MnP-type palladium monosilicide (Pnma, orthorhombic) by DFT-PBE → lattice constant a 5.621 Å, lattice constant b 3.465 Å, lattice constant c 6.201 Å, density 7.397 g/cm³, mean distance to the nearest neighbour 2.459 Å, shortest distance between two atoms 2.459 Å [measured: a = 5.65, b = 3.4, c = 6.15 Å (powder, X-ray diffraction, on the paper's own axes), density 7.693 g/cm³ (MnP type, X-ray density)]
Ge3SiO8 (C2/m) by DFT-PBE → lattice constant a 8.825 Å, lattice constant b 5.712 Å, lattice constant c 4.428 Å, β of the conventional cell 90.22 °
β-yttrium disilicate (C2/m, monoclinic), point defect Bi_Si, substitution level 1/6 by DFT-PBEsol (remark: doubtful) → substitution energy 7.8 eV
trigonal TaWN2(11-20) (P3m1, trigonal), d_slab = 4.5 Å by DFT (LDA) → density of states within about 0.2 eV of the Fermi level 0.373 states/eV per atom
GaAlWO6 (P-421m), (100) surface, 4.6 Å film by DFT-PBEsol → ionization potential 7.6 eV
monoclinic HfZrN2O (Cm, monoclinic) by DFT-PBEsol (remark: doubtful) → energy of formation -2.3 eV per atom
trigonal Ta4CN (P-3m1, trigonal), point defect Nb_Ta (next to 3 C), substitution level 1/16 by PET-OMat-S (machine-learned potential) → substitution energy 0.2 eV
orthorhombic GeSi5(100) (Imm2, orthorhombic), H-capped slab of thickness 7.8 Å by DFT-r2SCAN → calculated band gap 1.4 eV
orthorhombic CoNi2Si6 (Immm, orthorhombic) by DFT-PBE (remark: doubtful: it includes the strain energy of another functional's geometry) → energy of formation -0.4 eV per atom
tetragonal AlGaP2 (P-4m2, tetragonal), point defect P_Al[0] (site 1 of 2), 24-atom simulation cell, with respect to the elemental phases by revPBE+D3 (remark: doubtful: it includes the strain energy of another functional's geometry) → defect formation energy 2.7 eV
orthorhombic Sr2Ca2Bi2O (Imm2, orthorhombic) by DFT-PBEsol → lattice constant a 4.782 Å, lattice constant b 4.874 Å, lattice constant c 17.16 Å, density 5.725 g/cm³, mean distance to the nearest neighbour 2.775 Å, shortest distance between two atoms 2.366 Å
tetragonal CoRu (P4/mmm, tetragonal) by AM05 → density of states within about 0.4 eV of the Fermi level 1.524 states/eV per atom, spin polarisation near the Fermi level 2.48 %, largest spin moment on one atom 0.464 μB